crystal; symmetry; case; theory; remark; result; experimental value
WOF4; P-1; -; BLYP; it relaxed far from the starting structure; calculated minimum direct band gap 4.59 eV; -
orthorhombic I; -; -; BLYP; it relaxed far from the starting structure; high-frequency dielectric constant ε∞ 4.52; -
tetragonal perovskite PbTiO3; -; geometry optimized with r2SCAN; LC-ωPBE; -; calculated minimum direct band gap 8.68 eV; -
δ′-LiAl3; -; -; BEEF-vdW; -; formation energy per atom -0.1 eV per atom; -
hexagonal Mn5Si3; -; -; MACE-MPA-0 (a learned potential that was trained on PBE), at its own relaxed structure and not DFT's; -; V/N 12 Å^3/atom; volume = 12.38 Å³/atom (diffraction)
hexagonal close-packed Re; -; -; optB86b-vdW; -; V/N 15 Å^3/atom; volume = 14.71 Å³/atom (diffraction)
double perovskite Ba2MgWO6; -; geometry optimized with r2SCAN; HSE06 with spin-orbit coupling; -; calculated energy band gap 4.3 eV; -
PbAlO(BO3); Pnma; -; B3LYP; -; formation energy per atom -2.6 eV per atom; -
C15 ScCo2; -; -; LAK; -; length of lattice vector a 7.060 angstrom; a = 6.89 Å (diffraction)
hexagonal FeGe; P6/mmm; -; BLYP; in its own antiferromagnetic order; magnetic moment per atom 0.0 μB per atom; FeGe (cubic B20, P213): saturation moment per atom = 0.5 μB
CsCl-type YAu; -; -; BLYP; -; V/N 25 Å^3/atom; volume = 22.54 Å³/atom (diffraction)
mullite-type BiMn2O5; -; -; RPBE; -; high-frequency dielectric constant ε∞ 8.99; -
hexagonal WC; -; -; AM05; -; "length of lattice vector a 2.893 angstrom; lattice parameter c 2.823 angstrom"; a = 2.906, c = 2.838 Å (hexagonal, X-ray diffraction)
Fe2GeO4; Fd-3m; -; LAK; -; formation energy per atom -1.6 eV per atom; -
orthorhombic YAlO3; -; -; vdW-DF-cx; -; calculated energy band gap 5.7 eV; -
B2 ZrRu; Pm-3m; -; SCAN; -; formation energy per atom -0.8 eV per atom; formation enthalpy = -150 kJ/mol, or -0.79 eV/atom (calorimetry)
3R-CuAlO2; -; -; PBE0; -; formation energy per atom -2.2 eV per atom; -
Rb3Ti3O(PO4)3(P2O7); Pca21; -; LDA; -; formation energy per atom -2.9 eV per atom; -
α-MnMoO4; -; -; revTPSS; -; formation energy per atom -1.8 eV per atom; formation enthalpy = -284.8 kcal/mol (298 K, solution calorimetry)
Nd2Te3; Pnma; -; HSEsol; -; "length of lattice vector a 12.195 angstrom; b lattice parameter 4.379 angstrom; lattice parameter c 11.832 angstrom"; a = 12.186, b = 4.387, c = 11.869 Å (153 K, diffraction, on the paper's own axes)
Fe4O5; Cmcm; -; r2SCAN; -; magnetic moment per atom 0.5 μB per atom; -
Gd2CuO4; I4/mmm; -; r2SCAN+D3; -; "length of lattice vector a 3.868 angstrom; lattice parameter c 11.799 angstrom"; a = 3.892, c = 11.878 Å (295 K, X-ray diffraction)
hcp Hf; -; -; optB86b-vdW; -; "length of lattice vector a 3.171 angstrom; lattice parameter c 5.017 angstrom"; a = 3.19 Å (hexagonal)
M'-YTaO4; P2/c; -; B3LYP; -; calculated energy band gap 6.1 eV; optical gap = 5.1 eV (at an unstated temperature, from absorption and luminescence, on a powder)
L21 Ni2TiGa; -; -; revTPSS; -; V/N 12 Å^3/atom; volume = 12.71 Å³/atom (diffraction)
L10 FePt; P4/mmm; -; rVV10; -; "longitudinal sound velocity 4.66 km/s; shear-wave speed 2.48 km/s; Debye characteristic temperature 336 K"; FePt (L1_0, P4/mmm): Debye temperature = 340 K (correlated Debye model)
Ba2BiInS5; Cmc21; -; revPBE; -; "length of lattice vector a 4.233 angstrom; b lattice parameter 18.816 angstrom; lattice parameter c 13.162 angstrom"; a = 4.253, b = 18.252, c = 12.685 Å (293 K, diffraction, on the paper's own axes)
Rb2In2(Te4O10)(TeO3)2; P-1; -; HSEsol; -; calculated minimum direct band gap 4.42 eV; -
tetragonal BaMoO4; -; -; r2SCAN; without LO-TO splitting; highest phonon wavenumber at q = 0 (without LO–TO splitting) 907 cm^-1; highest zone-centre phonon = 892 cm⁻¹ (spontaneous Raman)
Fe3Si; Fm-3m; -; BEEF-vdW; -; length of lattice vector a 5.623 angstrom; a = 5.655 Å (BiF3 type (D03))
LaB6; Pm-3m; -; BLYP; -; V/N 10 Å^3/atom; volume = 10.26 Å³/atom (diffraction)
K2Sn2S5; C2/c; -; BLYP; -; V/N 30 Å^3/atom; -